Computed values

## Heusler Au<sub>2</sub>ZrIn (space group Fm-3m, #225)
r2SCAN meta-GGA results
cell volume per atom: 19.4 Å³ per atom
experiment: volume = 19.05 Å³/atom (diffraction)

## KGeBr3 (space group P213)
r2SCAN meta-GGA results
cell volume per atom: 37.9 Å³ per atom

## monoclinic Pr<sub>5</sub>Ru<sub>2</sub>O<sub>12</sub> (space group C2/m, #12)
r2SCAN meta-GGA results
cell volume per atom: 14.9 Å³ per atom

## orthorhombic SrPdBi (space group Pnma, #62)
DFT (PBE) results
cell volume per atom: 27.1 Å³ per atom

## monoclinic LiCu<sub>3</sub>Se<sub>3</sub> (space group C2/m, #12)
r2SCAN+rVV10 results
cell volume per atom: 17.8 Å³ per atom

## orthorhombic Na<sub>2</sub>CdS<sub>2</sub> (space group Pccn, #56)
r2SCAN meta-GGA results
cell volume per atom: 24.1 Å³ per atom

## tetragonal Na<sub>2</sub>TlTaTe<sub>4</sub> (space group I-42m, #121)
HSEsol results
cell volume per atom: 32.1 Å³ per atom

## chalcopyrite AuInS<sub>2</sub>
r2SCAN meta-GGA results
cell volume per atom: 24.2 Å³ per atom

## orthorhombic potassium chromium trifluoride (space group Pnma, #62)
r2SCAN+rVV10 results
cell volume per atom: 14.2 Å³ per atom
experiment: KCrF3 (I4/mcm): volume = 14.69 Å³/atom (diffraction)

## rhombohedral Mn<sub>2</sub>AlOsO<sub>6</sub> (space group R3, #146)
r2SCAN+U results
cell volume per atom: 10.2 Å³ per atom

## cubic Y<sub>2</sub>H<sub>3</sub> (space group F-43m, #216)
r2SCAN meta-GGA results
cell volume per atom: 14.1 Å³ per atom

## cubic MgTi<sub>2</sub>Tc (space group Fm-3m, #225)
r2SCAN meta-GGA results
cell volume per atom: 16.2 Å³ per atom

## hexagonal LiBaP (space group P-6m2, #187)
LAK results
cell volume per atom: 25.9 Å³ per atom

## NbRh3 (space group Pm-3m)
r2SCAN meta-GGA results
cell volume per atom: 14.4 Å³ per atom
experiment: volume = 14.43 Å³/atom (diffraction)

## tetragonal KFe<sub>3</sub>S<sub>6</sub> (space group I4/mcm, #140)
r2SCAN meta-GGA results
cell volume per atom: 26.2 Å³ per atom

## triclinic CsSnBSe<sub>3</sub> (space group P-1, #2)
r2SCAN meta-GGA results
cell volume per atom: 34.0 Å³ per atom

## Ba2Hg2O3I2 (space group C2/m)
DFT-LDA results
cell volume per atom: 24.6 Å³ per atom

## monoclinic CsLaGeS<sub>4</sub> (space group P2<sub>1</sub>, #4)
DFT (PBE) results
cell volume per atom: 30.6 Å³ per atom

## K2ZrF6 (space group Fm-3m)
HSE06 hybrid DFT results
cell volume per atom: 18.5 Å³ per atom
experiment: K2ZrF6 (Cmcm): volume = 14.46 Å³/atom (diffraction)

## cubic Ba<sub>4</sub>Al<sub>10</sub>Sn<sub>13</sub> (space group I-43m, #217)
r2SCAN+rVV10 results
cell volume per atom: 29.0 Å³ per atom

## NaCl-type dysprosium monoselenide
DFT (PBE) results
cell volume per atom: 23.8 Å³ per atom

## LaMgBeH7 (space group P212121)
r2SCAN meta-GGA results
cell volume per atom: 9.1 Å³ per atom

## tetragonal calcium thioaluminate (space group I-4, #82)
HSEsol results
cell volume per atom: 22.4 Å³ per atom

## LiBH4 (space group Ama2)
DFT (PBE) results
cell volume per atom: 8.6 Å³ per atom